Computed values

ordered InP0.5Sb0.5 [P3m1], P3m1 order with 38% unlike pairs by DFT-r2SCAN → configurational energy relative to the ordered P3m1 structure containing 25% unlike pairs 1.334 meV atom⁻¹
Cu3N [P6322] by DFT-PBE → mass per unit volume 7.513 g/cc, average nearest-neighbor distance ⟨dNN⟩ 1.999 Å, lattice parameter a 4.819 Å, lattice parameter c 4.498 Å, ⟨d⟩ from the Cu site to its 2 NNs 1.999 Å [observed: Cu3N (phase not stated): density = 5.84 g/cm³ (cubic crystals)]
Mn2Na14O9 [P-3] by PBE+U → lattice parameter a 6.736 Å, lattice parameter c 9.437 Å [observed: a = 6.669, c = 9.353 Å (diffraction)]
F2Pb [P41212] by HSE06@PBE → calculated bandgap energy 5.45 eV [observed: F2Pb (cubic, Fm-3m): band gap = 5.0 eV]
S2Se2SnTi, freestanding sheet, +1.5% biaxial strain in its plane by revPBE → N(EF) 0.230 states/eV per atom
ordered Ga0.5Al0.5N [P3m1], -3% biaxial strain in the (0001) plane by PET-OMat-S (machine-learned potential) → E_strain 28.70 meV atom⁻¹, ⟨σ∥⟩ (tension positive) -14.37 GPa
alpha-O3W [P4/nmm], -3% biaxial strain in the (001) plane by DFT-r2SCAN → lowest q = 0 optical phonon frequency ν_opt (minus sign if imaginary) -168.1 cm⁻¹
Sr2HfPbO6 [Fm-3m], at 1.5 GPa by optB88-vdW → conduction-band effective mass 0.33 m0
Zn2SO [Cm], +4.5% shear strain between [001] and [100] by DFT-PBEsol → average nearest-neighbor distance ⟨dNN⟩ 2.063 Å, shortest Zn–X distance (X in the first shell) 1.960 Å, maximum first-shell bond length around zinc 2.029 Å
ordered WS1.5Se0.5 [Cm], +2% biaxial strain in the (100) plane by PBE+D3(BJ) → maximum first-shell bond length around sulfur 2.427 Å, out-of-plane strain normal to (100) -1.048 %
Si8Ti3VZr4 [Pm] by MACE-MPA-0 (machine-learned potential) → heat of formation -0.78 eV per atom
CdHg3Br8 [P-42m] by PET-OMat-S+D3(BJ) (machine-learned potential) → mean atomic volume 33.2 Å³/atom
rutile O2Ti, +2.4% biaxial strain in the (110) plane, other dimensions held by GFN1-xTB (tight binding) → direction-averaged hole mass mh (harmonic mean) 0.849 m0, E_strain 12.22 meV atom⁻¹, ⟨σ∥⟩ (tension positive) 8.301 GPa [observed: unstrained O2Ti (anatase, I41/amd): hole mass = 0.8 m_e (298 K)]
anatase-type O2Sn, +1% uniaxial strain along [001] by PBE+D3 → E_strain 0.502 meV atom⁻¹, applied uniaxial stress (σ > 0 for tension) 1.232 GPa
rock-salt SrTe [Fm-3m] by DFT-PBEsol → calculated bandgap energy 1.59 eV [observed: smallest direct gap = 3.6 eV (optical spectroscopy)]
WC-type MoN [P-6m2] by AM05 → N(E) within ~0.2 eV of EF 0.552 states/eV per atom, average vF 6.224 10⁵ m/s